First-principles data

Task: estimate the DFT-PBEsol result for NiRh3(111) surface in Pm-3m (film thickness 6.4 Å).
Answer: magnetic moment 0.5 μB/atom

Task: estimate the vdW-DF2 result for Co2Mn(001) surface in Cmcm (film thickness 3.9 Å).
Answer: magnetic moment 0.8 μB/atom

Q: What does DFT (LDA) give for the (100) surface of TiFe2Al5 in I4/mmm (9.8 Å film)?
A: The magnetic moment is 0.5 μB/atom.

Q: What does DFT (r2SCAN) give for a thin film exposing the (11-20) face of NiPd (thickness ≈ 8 Å, Pt substituted for the outermost Pd)?
A: The magnetic moment is 0.6 μB/atom.

Task: estimate the hybrid DFT (HSE06) result for CoFeSb4(110) surface in P2/m (film thickness 11.2 Å).
Answer: magnetic moment 0.3 μB/atom

Task: estimate the OFR2 result for Fe4ScP2 in P42/mnm.
Answer: magnetic moment 0.5 μB/atom

Q: What does DFT-PBEsol give for UAsS in I4/mmm?
A: The magnetic moment is 0.7 μB/atom.
As measured, UAsS (P4/nmm) has a saturation moment per atom of 0.39 μB (4.2 K, spontaneous moment from easy-axis magnetisation).

Task: estimate the MS0 result for the (100) surface of CrIr2Rh in I-4m2 (7.5 Å film).
Answer: magnetic moment 0.6 μB/atom

Task: estimate the BEEF-vdW result for the (11-20) surface of IrCo3Ni in R3m (5.1 Å film).
Answer: magnetic moment 1.3 μB/atom

Q: What does r²SCAN+rVV10 give for NiCs2Cl5(100) surface in I4mm (film thickness 18.0 Å)?
A: The magnetic moment is 0.1 μB/atom.

Task: estimate the DFT (r2SCAN) result for VFe8 in I4/mmm (remark: doubtful).
Answer: magnetic moment 2.0 μB/atom

Task: estimate the DFT (LDA) result for CdI2-type vanadium(II) bromide (remark: not the ground state).
Answer: magnetic moment 1.0 μB/atom

Q: What does DFT-PBEsol give for Hf2FeCoNi5 in P-1?
A: The magnetic moment is 0.3 μB/atom.

Q: What does BLYP give for the (110) surface of FeRhPd in P4/nmm (5.7 Å film)?
A: The magnetic moment is 1.2 μB/atom.

Q: What does DFT-PBEsol give for CoFe6 in R-3m?
A: The magnetic moment is 2.2 μB/atom.

Task: estimate the DFT (LDA) result for AlFeCrHf(110) surface in F-43m (film thickness 8.6 Å) (remark: doubtful).
Answer: magnetic moment 0.8 μB/atom

Task: estimate the HISS result for the (110) surface of Fe5O8 in C2/m (9.5 Å film).
Answer: magnetic moment 1.5 μB/atom

Task: estimate the DFT (r2SCAN) result for the (100) surface of D022 VAl3 in I4/mmm (3.7 Å film).
Answer: magnetic moment 0.5 μB/atom

Task: estimate the r²SCAN+rVV10 result for CoI2O6(100) surface in P21 (film thickness 10.8 Å).
Answer: magnetic moment 0.3 μB/atom

Task: estimate the DFT (r2SCAN) result for Hf2FeCo6 in C2/m.
Answer: magnetic moment 1.2 μB/atom

Q: What does DFT-PBEsol give for a (100) film of Ru4Ni3 (about 8 Å thick ({221} on the underlying cubic axes), with Fe for the outermost Ru)?
A: The magnetic moment is 0.5 μB/atom.

Q: What does DFT (r2SCAN) give for IrFeMn2 in Fm-3m?
A: The magnetic moment is 1.8 μB/atom.

Task: estimate the SOGGA result for Ga3PtFe2U3 in P-6.
Answer: magnetic moment 0.3 μB/atom

Q: What does hybrid DFT (HSE06) give for NiFeY2Ge4(010) surface in Amm2 (film thickness 10.2 Å)?
A: The magnetic moment is 0.4 μB/atom.

Task: estimate the DFT (LDA) result for α-PbCl2-type manganese(II) fluoride(001) surface (film thickness 10.3 Å) (remark: not the ground state).
Answer: magnetic moment 1.7 μB/atom

Task: estimate the AM05 result for NiPt5Co4(110) surface in P4/mmm (film thickness 7.5 Å).
Answer: magnetic moment 1.0 μB/atom

Task: estimate the EV93 result for Mn3B2 in P4/mbm.
Answer: magnetic moment 0.9 μB/atom

Task: estimate the hybrid DFT (HSE06) result for RuTaPb2O6(11-20) surface in R-3 (film thickness 11.3 Å).
Answer: magnetic moment 0.1 μB/atom

Q: What does DFT-PBEsol give for a thin film exposing the (10-10) face of TiTl2LiCl6 (thickness ≈ 12 Å, indices referred to the ordered cell, I substituted for the outermost Cl)?
A: The magnetic moment is 0.1 μB/atom.

Q: What does r²SCAN+rVV10 give for VK2Cl3F(010) surface in Immm (film thickness 4.9 Å) (remark: not the ground state)?
A: The magnetic moment is 0.4 μB/atom.

Q: What does DFT (r2SCAN) give for Co8Mn(001) surface in I4/mmm (film thickness 3.5 Å)?
A: The magnetic moment is 2.2 μB/atom.

Q: What does hybrid DFT (HSE06) give for GaZn2Co2(100) surface in P4/mbm (film thickness 8.8 Å)?
A: The magnetic moment is 0.5 μB/atom.